Calculated properties

Calculations on Hg5Se4Te in I-4m2 (-1% uniaxial strain along [001]) with DFT (r2SCAN) yield a volume of 30.8 Å³/atom.
Calculations on WNbS₃Se in P3m1 with PBE+D3(BJ) yield an average DOS within approximately ±0.2 eV of the Fermi level of 0.450 states/eV per atom.
Experimentally, unstrained Se (trigonal, P3121) has a highest zone-centre phonon of 237 cm⁻¹ (A1 mode, Raman scattering). With PBE+D3(BJ), we obtain for gray selenium (Se) (-2.25% uniaxial strain parallel to [11-20]) (remark: without LO-TO splitting) a highest-frequency Γ mode without LO–TO splitting of 203 cm⁻¹.
Calculations on SrCaF4 in R-3m (-1.5% biaxial strain in the (0001) plane) with PBE+SOC yield a computed Eg (direct) of 7.344 eV.
With EAM (force field), we obtain for TiCoCu₂ in P4mm (under 1.5 GPa pressure) (remark: doubtful: it relaxed to a cell whose proportions differ from the given one's by over 8%) a volume of 13.0 Å³/atom.
Calculations on B2 ZnTi in Pm-3m with DFT-PBEsol yield a G_Hill of 51.57 GPa, a Hill Young's modulus EH of 136.2 GPa, an elastic constant C11 of 147.6 GPa, an elastic constant C12 of 116.2 GPa, an elastic constant C44 of 107.8 GPa and a ν_VRH of 0.321.
With DFT-PBE, we obtain for a two-dimensional crystal of rhenium ditelluride (ReTe₂) a mean nearest-neighbour distance of 2.699 Å, a z_max − z_min of the atomic positions of 3.299 Å, an a-axis lattice constant of 3.700 Å and an average Re-site bond length (6 nearest neighbors) of 2.699 Å.
Calculations on Zn4SeS3 in P-43m with revPBE+D3(BJ) yield a directional harmonic mean hole mass ⟨1/mh*⟩⁻¹ of 0.348 mₑ.
In experiments on unstrained TiO2 (P42/mnm), the highest zone-centre phonon is 828 cm⁻¹ (300 K, polarised Raman). With rev-vdW-DF2, we obtain for titanium(IV) oxide (TiO₂) in P3₂21 ((0001) in-plane biaxial strain of +1.6%, no out-of-plane cell relaxation) (remark: without LO-TO splitting) a highest-frequency Γ mode without LO–TO splitting of 934 cm⁻¹.
In experiments on unstrained BaTiO3 (tetragonal, P4mm), the band gap is 3.3 eV. Calculations on barium metatitanate (BaTiO₃) in Amm2 (+1.5% uniaxial strain parallel to [100]) with GW (G0W0 from PBE) yield a computed band-gap energy of 3.80 eV.
With WC, we obtain for LiCuO in I4/mmm a directional harmonic mean hole mass ⟨1/mh*⟩⁻¹ of 3.134 mₑ.
With HSE06@PBE, we obtain for a two-dimensional crystal of ordered Hf₀.₅Zr₀.₅Se₂ (biaxially strained in plane by +3%) an electron affinity χ of 4.60 eV.
Calculations on a two-dimensional crystal of bismuth sulphide (Bi₂S₃) (in the Bi₂Se₃ lattice) with hybrid DFT (HSE06) yield a computed Eg (direct) of 1.967 eV.
Calculations on Nb2WMo in Cmm2 (-0.8% uniaxial strain along [100]) with PET-MAD-S 1.6 (machine-learned potential) yield a strain energy Es of 0.686 meV atom⁻¹ and a uniaxial stress (tension positive) of -1.631 GPa.
With PET-OMat-S (machine-learned potential), we obtain for TaNbCN in P3m1 (+1.2% uniaxial strain along [0001]) a strain energy Es of 3.192 meV atom⁻¹ and a uniaxial stress (tension positive) of 7.326 GPa.
With DFT (LDA), we obtain for CdSnO₂ in Cmc2₁ (remark: doubtful: it relaxed to a cell whose proportions differ from the given one's by over 8%) a heat of formation of -1.40 eV/atom.
With PET-OMat-S (machine-learned potential), we obtain for GeSi₂N₄ in Pm (under 15 GPa pressure) a volume of 10.6 Å³/atom.
Calculations on Cu₃TaSe₂S₂ in Cmm2 (-1% isotropic strain within the (001) plane) with DFT-PBEsol yield a strain energy Es of 1.711 meV atom⁻¹ and a mean biaxial stress (tension positive) of -1.144 GPa.
Calculations on ordered Al₀.₅Ga₀.₅N in P3m1 (-1% uniaxial strain parallel to [1-100]) with DFT (LDA) yield a computed Eg (direct) of 3.142 eV.
With TPSS, we obtain for ordered Si₂.₅Ge₀.₅N₄ in Pm (-3% isotropic strain within the (001) plane) a computed band-gap energy of 4.32 eV.
With r2SCAN+rVV10, we obtain for ordered Hf₀.₅Ti₀.₅S₂ in P3m1 a heat of formation of -1.71 eV/atom.
With DFT (r2SCAN), we obtain for Ir₆GeSi₂ in P-6 a crystallographic density Dx of 16.51 g/cm^3, a mean nearest-neighbour distance of 2.407 Å, an a-axis lattice constant of 6.299 Å, a cell parameter along the c axis of 3.754 Å and a mean first-shell distance at the Ir site of 2.689 Å.
With PET-MAD-S 1.6 (machine-learned potential), we obtain for ScGaAlN₃ in Imm2 a bulk modulus K of 231 GPa.
Experimentally, As2Te3 (C2/m) has a volume of 28.25 Å³/atom (diffraction). Calculations on alpha-diarsenic tritelluride with r2SCAN+D3(BJ) yield a volume of 29.1 Å³/atom.
Calculations on GeSSe in Cc with DFT (r2SCAN) yield a computed Eg (direct) of 2.436 eV.
Calculations on Au₄V₂O₇ in P-3m1 with PET-MAD-S 1.6 (machine-learned potential) (remark: without LO-TO splitting) yield a highest-frequency Γ mode without LO–TO splitting of 939 cm⁻¹.
Calculations on SnSi3O8 in Fmm2 with DFT-PBE (remark: doubtful) yield a directional harmonic mean hole mass ⟨1/mh*⟩⁻¹ of 1.903 mₑ.
With DFT-PBEsol, we obtain for NbVC2 in R-3m (on the lattice of ZrVC2) a mean nearest-neighbour distance of 2.183 Å and an average Nb-site bond length (6 nearest neighbors) of 2.237 Å.
With DFT-PBE, we obtain for ordered Hf₀.₅Zr₀.₅O₂ in Pc ((100) in-plane biaxial strain of +1.5%, no out-of-plane cell relaxation) an electron effective mass m* of 2.30 mₑ.
Calculations on Sn₂W₂Se₅Te₃ in P3m1 with rev-vdW-DF2 yield an average DOS within approximately ±0.4 eV of the Fermi level of 0.324 states/eV per atom.
Calculations on Tb₃Fe₇C₂ in P6₃/mmc with DFT-PBE yield a volume of 13.4 Å³/atom.
Calculations on perovskite potassium zinc trifluoride (-0.75% uniaxial strain parallel to [001]) with DFT (r2SCAN) yield a strain energy Es of 0.341 meV atom⁻¹ and a uniaxial stress (tension positive) of -0.967 GPa.